[PBEsol] Co3NiCu in R3m: volume per atom = 10.6 Å3/atom
[rSCAN] MgZn2O3 in P63mc, at 6 GPa: volume per atom = 11.3 Å3/atom
[PBEsol] NbO₆Pb₂Zr in P4/mmm, No. 123, [100] axis strained uniaxially by +2.4%: volume per atom = 13.8 Å3/atom
[PBEsol] ordered CdS₀.₂₅Te₀.₇₅ in Pm, No. 6: volume per atom = 29.6 Å3/atom
[PBE] C₂Hf₃Mo₃N₄ in P3m1, No. 156: volume per atom = 11.3 Å3/atom
[Stillinger-Weber (force field)] ordered Cd₀.₂Hg₀.₈S in I4̄m2, No. 119, [110] axis strained uniaxially by +1.5%: volume per atom = 25.2 Å3/atom
[MACE-MPA-0 (machine-learned potential)] CaHf₂O₆Sr in P4/mmm, No. 123: volume per atom = 14.0 Å3/atom
[PET-OMat-S (machine-learned potential)] ordered Ge₂.₅Si₀.₅N₄ in Pm, No. 6, pressurized to 10 GPa: volume per atom = 11.7 Å3/atom
[SevenNet-0 (machine-learned potential)] α-quartz GeO₂ in P3₂21, No. 154: volume per atom = 14.3 Å3/atom; vs lab value: volume = 13.54 Å³/atom (298 K, diffraction)
[PBE+U] FeO₈RbSn₃ in Cm, No. 8: volume per atom = 14.0 Å3/atom
[MACE-MPA-0 (machine-learned potential)] monoclinic CNa₂O₃, (001) plane strained biaxially by -2.4%: volume per atom = 12.0 Å3/atom; vs lab value: unstrained CNa2O3 (C2/m): volume = 11.39 Å³/atom (110 K, diffraction)
[PBE] BaPt2S3 in P41212, +0.8% biaxial strain in the (001) plane: volume per atom = 24.6 Å3/atom; vs lab value: unstrained BaPt2S3 (P41212): volume = 23.55 Å³/atom (diffraction)